Computed values

We ran DFT (PBEsol) on Zr3Ir [Pm-3n] and found that its V/N is 19.1 Å3/atom. When Zr3Ir (I-42m) is measured, the volume is 20.59 Å³/atom (diffraction).

When Co5Fe3 [Cmmm] is calculated with MEAM (force field), the V/N is 11.5 Å3/atom.

We ran r²SCAN+D3(BJ) on ordered PtS0.2Se1.6Te0.2 [P3m1] and found that its V/N is 21.0 Å3/atom.

When ordered Mg0.5Cd0.25Zn0.25Te [I-42m] (+2% (001) biaxial strain) is calculated with PET-MAD-S 1.6+D3(BJ) (machine-learned potential), the V/N is 32.4 Å3/atom.

When Cd2Zn4S2TeSe3 [Cm] (uniaxial strain ∥ [001]: -2%) is calculated with PET-OMAD-S+D3(BJ) (machine-learned potential), the V/N is 23.1 Å3/atom.

When Co3Ti2Si [P-3m1] is calculated with DFT (PBEsol), the V/N is 11.9 Å3/atom.

When LiNaSO4 [I-4] is calculated with MACE-MPA-0 (machine-learned potential), the V/N is 14.2 Å3/atom. As measured, LiNaSO4 (P31c) has a volume of 11.83 Å³/atom (296 K, diffraction).

When V5Mo4 [P-3m1] is calculated with HSE06 hybrid DFT, the V/N is 13.9 Å3/atom.

When IrSi [P6_3/mmc] is calculated with optB88-vdW, the V/N is 15.5 Å3/atom. Experiment gives IrSi (Pnma) a volume of 13.99 Å³/atom (diffraction).

When SrMgZnSi2 [I-4m2] is calculated with PET-OMat-S (machine-learned potential), the V/N is 21.0 Å3/atom.

When Fe3Ni [Pm-3n] is calculated with r2SCAN meta-GGA, the V/N is 11.7 Å3/atom.

When Ba2MgS2Br2 [I4/mmm] (+2.4% (001) biaxial strain) is calculated with DFT-LDA, the V/N is 28.4 Å3/atom.

When Ca2PtAu [Amm2] (-1.2% uniaxial strain along [100]) is calculated with r²SCAN+SOC, the V/N is 23.8 Å3/atom.

When Zr3AlN [Cmcm] (+2% uniaxial strain along [010]) is calculated with PET-OMAD-S (machine-learned potential), the V/N is 17.2 Å3/atom.

When C2H6Cd [P2_1/c] (at p = 0.5 GPa) is calculated with r²SCAN+D3(BJ), the V/N is 9.6 Å3/atom. In the lab, C2H6Cd (P21/c) at ambient pressure shows a volume of 11.16 Å³/atom (150 K, diffraction).

We ran PBEsol+D3 on NaInGeS4 [I-4] and found that its V/N is 24.9 Å3/atom.